Simulation summary

At the PBEsol level, an orthorhombic antiperovskite Sr₃SiO(0 0 1) slab (7.0 Å slab) shows a calculated band gap of 0.2 eV. In experiments on Sr3SiO (Pnma), the optical gap is 0.84 eV (from a Tauc plot for a direct gap, at room temperature, by diffuse reflectance, on a pressed powder).
At the HSE06 level, a Si_Ga center (site 3 of 3) in InGa₅As₆ [P4̄m2] (1/20 substitution) shows a substitution energy of 1.7 eV.
According to PBEsol+SOC, a Co_Mg center (site 2 of 2) in Mg₂SiO₄ [P3̄m1] (1/12 substitution) has a net spin moment of the cell of 2.998 μB, a largest spin moment on one atom of 2.544 μB and a largest orbital moment on one atom, in size of 0.211 μB.
According to r²SCAN, the (001) surface of Ta2Cr [I4/mmm] (19.3 Å film) has a mean distance to the nearest neighbour of 2.647 Å, a distance between the film's outermost nuclei of 17.44 Å and a shortest distance between two atoms of 2.592 Å.
According to HSE06, Nb substituting for Ag (site 1 of 2) in Ag3PS4 [Pmn21] (1 in 12) has a calculated widest gap near the Fermi level of 1.298 eV and a calculated gap between filled and empty levels of 1.298 eV. When undoped Ag3PS4 (Pmn21) is measured, the band gap is 2.43 eV (powder, diffuse reflectance).
According to r²SCAN+rVV10, a Cu_Fe center in Nb₂Fe₃Co [P6₃/mmc] (1/18 substitution) has a density of states within about 0.4 eV of the Fermi level of 1.043 states/eV per atom, a spin polarisation near the Fermi level of 9.35 %, a net spin moment of the cell of 49.33 μB and a largest spin moment on one atom of 2.643 μB.
At the PBEsol+D3(BJ) level, a two-dimensional crystal of SbTeCl [P3m1] (thickness 1 layer) (remark: doubtful) shows an electron affinity of 4.9 eV.
At the PBEsol level, a Sb_Zr center (6-fold site) in Zr₃AlC₂ MAX phase (1/18 substitution) shows a density of states within about 0.4 eV of the Fermi level of 0.363 states/eV per atom.
According to LDA, an ordered CdS₀.₅Se₀.₅(1 0 0) slab [Pmmn] (7.8 Å slab) has an ionization energy of 5.4 eV.
According to r²SCAN, a MgSc₂Pd₄Sn(112̄0) slab [R3̄m] (4.6 Å slab) (remark: doubtful) has a density of states within about 0.2 eV of the Fermi level of 0.502 states/eV per atom.
According to PBEsol, an ordered Zr₀.₅Ti₀.₅N(0 0 1) slab [I4₁/amd] (8.8 Å slab) has a surface energy of 1.6 J/m².
According to HSEsol, La₂AuGa₇ [P4̄m2] has a density of states within about 0.4 eV of the Fermi level of 0.226 states/eV per atom.